Computed values

aluminum(III) oxide (Al2O3) (Pna2_1) by PBEsol, of the electrons alone, at long wavelengths → optical refractive index 1.805, birefringence Δn 0.011; vs measured: Al2O3 (corundum, R-3c): size of the birefringence = 0.008 (ruby and sapphire varieties); Al2O3 (sapphire, R-3c): refractive index = 1.77 (visible)
orthorhombic dicalcium silicide (Pnma) by r2SCAN, of the electrons alone, at long wavelengths → optical refractive index 3.556, birefringence Δn 0.163; vs measured: Ca2Si (Pnma): refractive index = 3.53 (film, transmission and reflection spectra)
lithium hexafluoroniobate (LiNbF6) (Fm-3m) by r2SCAN, of the electrons alone, at long wavelengths → optical refractive index 1.430, birefringence Δn 0.000
Li10Sc3TeBr17 (P1) by r2SCAN, of the electrons alone, at long wavelengths → optical refractive index 1.892, birefringence Δn 0.081
Na2ZnGeO4 (Pc) by r2SCAN, of the electrons alone, at long wavelengths → optical refractive index 1.697, birefringence Δn 0.025
K2ZnGeS4 (I-4) by r2SCAN, of the electrons alone, at long wavelengths → optical refractive index 2.078, birefringence Δn 0.081
InB5O8(OH)2 (C2) by r2SCAN, of the electrons alone, at long wavelengths → optical refractive index 1.724, birefringence Δn 0.053
strontium tungsten oxide (Sr3W2O9) (C2/c) by r2SCAN, of the electrons alone, at long wavelengths → optical refractive index 2.075, birefringence Δn 0.120
ScAgZnAsP (P3m1) by PBE, of the electrons alone → optical refractive index 4.814, birefringence Δn 0.012
hafnium zirconium selenide (Hf2ZrSe6) (P-31m) by r2SCAN, of the electrons alone, at long wavelengths → optical refractive index 3.026, birefringence Δn 1.086
NaSrTi2VSiO10 (C2) by r2SCAN, of the electrons alone, at long wavelengths → optical refractive index 2.077, birefringence Δn 0.212
strontium fluoride iodide (SrIF) (Pnma) by r2SCAN, of the electrons alone, at long wavelengths → optical refractive index 1.791, birefringence Δn 0.026
thallium protactinium oxide (TlPaO4) (I4_1/a) by r2SCAN, of the electrons alone, at long wavelengths → optical refractive index 2.479, birefringence Δn 0.061
lithium tantalum oxide (LiTaO2) (P6_3/mmc) by r2SCAN, of the electrons alone, at long wavelengths → optical refractive index 2.688, birefringence Δn 1.106
Mg4BeSi10O25 (Ccc2) by r2SCAN, of the electrons alone, at long wavelengths → optical refractive index 1.504, birefringence Δn 0.016
alpha-Mg2P2O7 (P21/c) by r2SCAN, of the electrons alone, at long wavelengths → optical refractive index 1.610, birefringence Δn 0.018; vs measured: refractive index = 1.602